First-principles data

Compound & Symmetry & System & Method & Mean atomic volume [Å³/atom] & experimental value \\
\hline
Cu2HgSnTe2Se2 & Fmm2 & - & r2SCAN+SOC & 27 & - \\
BaMg2Ge2 & I4/mmm & - & r2SCAN+SOC & 25 & volume 24.71 Å³/atom (diffraction) \\
TaTiNb4Si4 & P4/m & - & DFT (r2SCAN) & 16 & - \\
CdLiKO2 & P3m1 & - & DFT (r2SCAN) & 15 & - \\
K3O4Br & I4/mmm & - & DFT-PBEsol & 22 & - \\
NiAsTe & P3m1 & - & BEEF-vdW & 21 & - \\
Si3C & Imm2 & (001)-plane biaxial strain: -1.5% & Tersoff (force field) & 14 & - \\
InPd5Sb & P4/mmm & - & BEEF-vdW & 18 & - \\
Mg3Zn2O5 & R-3m & at 4 GPa & DFT (r2SCAN) & 9 & - \\
gamma-titanium aluminide & P4/mmm & - & DFT (r2SCAN) & 16 & - \\
InHf4GeN2 & P-6m2 & - & hybrid DFT (HSE06) & 16 & - \\
Au4Si & I-42m & uniaxial [110] strain of -4.5% & DFT (r2SCAN) & 18 & - \\
NbZr5 & C2/m & - & HISS & 23 & - \\
Rb5ClI4 & Immm & - & PET-MAD-S 1.6 (machine-learned potential) & 48 & - \\
InNi2 & Fd-3m & - & DFT (LDA) & 13 & InNi2 (P63/mmc): volume 13.56 Å³/atom (diffraction) \\
InGa2AlAs4 & Pmm2 & - & PET-MAD-S 1.6 (machine-learned potential) & 24 & - \\